Within HSE06+D3, H8TiAs2F6 in P-3m1 is found to have a calculated density of 2.702 g/cc, a mean nearest-neighbour distance of 1.643 Å, a lattice parameter a of 6.539 Å, a c lattice constant of 5.308 Å and an average of the 4 shortest interatomic distances from the As site of 1.480 Å.
When TaTe2 (C2/m) is measured, the band gap is 0 eV (metallic, no gap). Within OFR2, tantalum(IV) telluride in No. 205 is found to have a theoretical band gap E<sub>g</sub> of 0.00 eV.
In the lab, TiGdO3 (Pnma) shows a saturation moment per atom of 1.2 μB (single crystal, magnetometry). Within PBEsol+SOC, TiGdO<sub>3</sub> in No. 194 is found to have a net magnetization of 1.35 μB/atom.
Sc<sub>2</sub>AgCuS<sub>3</sub>Te in No. 8 was studied in DFT-r2SCAN (remark: doubtful), where its CBM effective mass equals 0.97 m_0.
Within vdW-DF, AlGa<sub>4</sub>InP<sub>6</sub> in No. 25 is found to have a theoretical band gap E<sub>g</sub> of 1.72 eV.
Within HSE06+D3(BJ), NbZr<sub>2</sub>S<sub>3</sub>Te<sub>3</sub> in No. 156 is found to have a theoretical band gap E<sub>g</sub> of 0.00 eV.
Within DFT-HSE06, Cu3VSe4 in Imm2 is found to have a theoretical band gap E<sub>g</sub> of 0.00 eV.
Within MACE-MPA-0 (machine-learned potential), CrCsTe<sub>2</sub> in No. 160 (at 0.5 GPa) is found to have a volume of 33.1 Å^3/atom.